Calculated properties

Crystal	Space group	System	Method	Remark	Result	measured
NbAs2	C2/m	started as C2	PET-MAD-S 1.6 (machine-learned potential)	-	bulk modulus 111 GPa	-
Li3FeN2	Ibam	-	PET-OMat-S (machine-learned potential)	-	shear modulus (Hill average) 67.15 GPa; Young's modulus (Hill average) 163.1 GPa	-
SnZnCu₂Se₄	No. 121	+2.4% biaxial strain parallel to (001), zero out-of-plane strain	r2SCAN	-	computed band gap 0.00 eV	unstrained SnZnCu2Se4 (kesterite, I-4): band gap = 1.0 eV (approximate value)
FePtB2	Pmc21	-	WC	-	volume 9.2 Å³/atom	-
Ti₂SrBaO₆	No. 44	-	mBJ	-	computed smallest direct gap 2.917 eV	Ti2SrBaO6 (alloy, Pm-3m): smallest direct gap = 3.96 eV (film, optical transmittance)
NiTi₄P	No. 124	(100) plane strained biaxially by +1.5%	PET-OMat-S (machine-learned potential)	-	volume 14.9 Å³/atom	-
NbTaTiN₃	No. 25	-	LDA	doubtful: it includes the strain energy of another functional's geometry	formation energy -1.88 eV/atom	-
TiMg₂SiO₆	No. 146	-	r2SCAN0	-	computed band gap 6.15 eV	-
CsSb	F-43m	-	PET-OMat-S (machine-learned potential)	-	energy relative to the P212121 structure 902.1 meV/atom	-
CuLi₂Sb	No. 216	(001) plane strained biaxially by -1%	PBEsol	-	energy relative to the unstrained cell 0.839 meV/atom; mean in-plane stress, positive in tension -0.760 GPa	-
In₃CoLu₂	No. 194	-	MACE-MPA-0 (machine-learned potential)	-	elastic constant C44 43.48 GPa	-
AlGaIn₂O₆	No. 146	-2.25% [11̄00] uniaxial strain	HSE06@PBE	-	computed smallest direct gap 3.821 eV	-